Calculated properties

As measured, LaPt (Cmcm) has a = 3.974, b = 11.037, c = 4.558 Å (on the paper's own axes). Calculations on orthorhombic LaPt (Cmcm, orthorhombic) with PBE0 yield a length of lattice vector a of 3.972 Å, a b lattice parameter of 11.113 Å and a c of 4.606 Å.

In experiments on GaN (P63mc), the electronic permittivity is 5.35 (wurtzite, high-frequency). Calculations on wurtzite GaN with PBEsol yield a clamped-ion dielectric permittivity ε(∞) of 5.90.

With r2SCAN, we obtain for jalpaite Ag₃CuS₂ a formation enthalpy of -0.13 eV per atom.

Experimentally, In0.5Al0.5P (zincblende random alloy, F-43m) has a smallest direct gap of 2.6 eV (film, low-temperature optical absorption). Calculations on tetragonal ordered In₀.₅Al₀.₅P (I-42d, tetragonal) with B3LYP yield a calculated band gap of 2.73 eV.

Experiment gives Ag8SiS6 (Pna21) a volume of 19.59 Å³/atom (diffraction). With LDA, we obtain for Ag8SiS6 (Pna21) (remark: it relaxed far from the starting structure) a volume of 18.1 A^3/atom.

With MACE-MPA-0 (a learned potential that was trained on PBE), at its own relaxed structure and not DFT's, we obtain for Heusler Rh₂MnGe (Fm-3m, cubic) a formation enthalpy of -0.44 eV per atom.

With B3LYP, we obtain for zircon-type ScPO4 (I41/amd) a formation enthalpy of -3.13 eV per atom.

Calculations on monoclinic SrHI₃O₉ (P2₁/c, monoclinic) with PBE0 yield a volume of 15.4 A^3/atom.

Measurements on Ta4AlC3 (P63/mmc) find a shear modulus of 132 GPa, a Young's modulus of 324 GPa (β, 413 MAX phase) and a Poisson's ratio of 0.23 (β). Calculations on Ta₄AlC₃ MAX phase with r2SCAN+D4 yield an orientation-averaged shear modulus G of 160 GPa, an isotropic Young's modulus of 398 GPa, an effective isotropic Poisson ratio of 0.239, a single-crystal elastic constant C11 of 492 GPa, a single-crystal elastic constant C12 of 138 GPa and a single-crystal elastic constant C13 of 145 GPa.

Experimentally, Ni2TiGa (Fm-3m) has a volume of 12.71 Å³/atom (diffraction). With r2SCAN+D4, we obtain for Heusler Ni₂TiGa (Fm-3m, cubic) a volume of 12.3 A^3/atom.

With PBE, we obtain for CaFe4Sb12 (Im-3) a net spin moment of 0.12 μ_B/atom.

When Na2In2GeSe6 (Cc) is measured, the volume is 28.33 Å³/atom (293 K, diffraction). Calculations on monoclinic Na₂In₂GeSe₆ (Cc, monoclinic) with vdW-DF-cx yield a volume of 28.6 A^3/atom.

As measured, InN (P63mc) has a volume of 15.39 Å³/atom (diffraction). Calculations on wurtzite InN (P6₃mc, hexagonal) with vdW-DF-cx yield a volume of 15.6 A^3/atom.

Measurements on HoPO4 (I41/amd) find a Young's modulus of 170 GPa (polycrystal, 98% dense) and a Poisson's ratio of 0.299 (polycrystal, 98% dense). With BEEF-vdW, we obtain for HoPO4 (I41/amd) an orientation-averaged shear modulus G of 62.9 GPa, an isotropic Young's modulus of 163 GPa, an effective isotropic Poisson ratio of 0.298, a single-crystal elastic constant C11 of 248 GPa, a single-crystal elastic constant C12 of 25.4 GPa and a single-crystal elastic constant C13 of 89.8 GPa.

In the lab, NbIr (P4/mmm) shows a = 2.848, c = 3.863 Å (diffraction). With vdW-DF3-opt2, we obtain for L10 NbIr a length of lattice vector a of 2.856 Å and a c of 3.874 Å.

With LAK, we obtain for Na2CdGe2S6 (Cc) a calculated minimum vertical gap between the valence and conduction bands of 2.97 eV.